Q: What does r2SCAN+SOC give for orthorhombic BaSrAu3Ge4As [Pmm2]?
A: The volume is 22 Å³ per atom.

Q: What does OFR2 give for CaS2 [Pna21]?
A: The volume is 22 Å³ per atom.

Q: What does DFT (PBEsol) give for Cd6SSe4Te [Cm] (at 4.5 GPa)?
A: The volume is 21 Å³ per atom.

Task: estimate the DFT (PBEsol) result for orthorhombic MoRu6Co [Cmm2] (+0.8% uniaxial strain parallel to [010]).
Answer: volume 13 Å³ per atom

Experiment gives CdS (F-43m) at ambient pressure a volume of 24.81 Å³/atom (diffraction).
Q: What does r2SCAN meta-GGA give for rhombohedral cadmium sulphide [R3m] (under 6 GPa pressure)?
A: The volume is 23 Å³ per atom.

Q: What does HSE06 hybrid DFT give for monoclinic In2Zr2Se3S3 [Pm]?
A: The volume is 25 Å³ per atom.

Task: estimate the DFT (PBEsol) result for rhombohedral InBiS2 [R-3m].
Answer: volume 25 Å³ per atom

Task: estimate the DFT (PBEsol) result for monoclinic Ag2ZnSnSTe3 [Cm] (-2% (001) biaxial strain).
Answer: volume 28 Å³ per atom

Q: What does PET-MAD-S 1.6 (machine-learned potential) give for tetragonal potassium hexaiodotellurate [I4/m]?
A: The volume is 43 Å³ per atom.

Measurements on ScSb (Fm-3m) find a volume of 25.05 Å³/atom (diffraction).
Task: estimate the r2SCAN+D3(BJ)-ATM+SOC result for ScSb [P63/mmc] (started as NiAs type).
Answer: volume 26 Å³ per atom

Q: What does r2SCAN meta-GGA give for VMn2GaO6 [R3] (-0.8% biaxial strain in the (0001) plane)?
A: The volume is 10 Å³ per atom.

Task: estimate the HSE06 hybrid DFT result for ZnTiF6 [Fm-3m] (at 12 GPa).
Answer: volume 13 Å³ per atom

Q: What does WC give for cubic Ni3AuO [Pm-3m]?
A: The volume is 11 Å³ per atom.

In experiments on unstrained TiPdGe (P-62m), the volume is 15.52 Å³/atom (293 K, diffraction).
Q: What does PET-OMat-S (machine-learned potential) give for TiPdGe [P-62m] (+1% uniaxial strain along [1-100])?
A: The volume is 16 Å³ per atom.

Measurements on PbSiO3 (P2/c) find a volume of 14.93 Å³/atom (diffraction).
Q: What does PET-MAD-S 1.6+D3(BJ) (machine-learned potential) give for PbSiO3 [Amm2]?
A: The volume is 13 Å³ per atom.

Q: What does r2SCAN meta-GGA give for rhombohedral KYCl2Br2 [R3m]?
A: The volume is 31 Å³ per atom.